DFT results

## tetragonal Ga₂Te₅ (space group I4/m), Zn_Ga, Zn doping level: 12.5%
PBEsol results
calculated widest DOS gap near the Fermi level E_F: 0.668 eV
calculated energy of the lowest unoccupied state relative to the highest occupied state: 0.000 eV
measured: Ga2Te5 (I4/m): smallest direct gap = 1.36 eV (film, optical absorption corrected for scattering)

## Ti2Ta (space group P6/mmm), (10-11) surface, 11.3 Å film
HSEsol results
remark: doubtful: a label or description may not fit the structure that was computed
vacuum work function: 4.57 eV

## A15 SnNb₃ (space group Pm3̄n)
PBEsol results
formation energy from the elements: -0.22 eV per atom
measured: NbSn0.3333 (alloy, Pm-3n): formation enthalpy = -21.59 kJ/mol (298 K, Knudsen effusion mass spectrometry at high temperature)

## orthorhombic La₂Mg(100) (space group Cmcm), 7.6 Å thick film
HSE06 results
remark: doubtful: it includes the strain energy of another functional's geometry
surface formation energy: 0.80 J/m2

## trigonal CuNi₂Co₂ (space group P3̄m1)
PBEsol results
frequency of the lowest Γ-point optical mode (negative values denote imaginary frequencies): 90.28 cm^-1

## Pd₂Cr₂C, (101̄1)-oriented slab, ≈7-Å-thick layer with the outermost Cr substituted by Mn, indices in the ordered crystal's lattice basis
r²SCAN results
calculated VBM–CBM gap: 0.00 eV

## tetragonal Sn₄Au₃AgLa₂ (space group P4̄m2), neutral V_La, 30 atoms/cell
PBEsol results
DOS within ~0.4 eV of E_F: 0.410 states/eV per atom

## alpha-TeO₂(101) (space group P4₁2₁2), 8.1 Å thick film
WC results
remark: doubtful: it includes the strain energy of another functional's geometry
surface formation energy: 0.61 J/m2

## trigonal Ni₃Pt₂Co (space group P3m1)
r²SCAN results
calculated VBM–CBM gap: 0.00 eV

## triclinic RhLa₃C₄ (space group P1̄)
MACE-MPA-0 (machine-learned potential) results
average volume per atom: 17.9 Å³/atom

## tetragonal Mo₃WNb(110) (space group I4mm), 8.9 Å thick film
r²SCAN results
mean nearest-neighbour (NN) spacing: 2.652 Å
vertical distance between the film's topmost and bottommost nuclei: 6.814 Å
minimum nearest-neighbour distance: 2.619 Å

## trigonal SnZrS₂Te₂ (space group P3m1), Fe_Sn (next to 6 Te), site fraction 1/8
r2SCAN+rVV10 results
substitution energy E_sub: 0.16 eV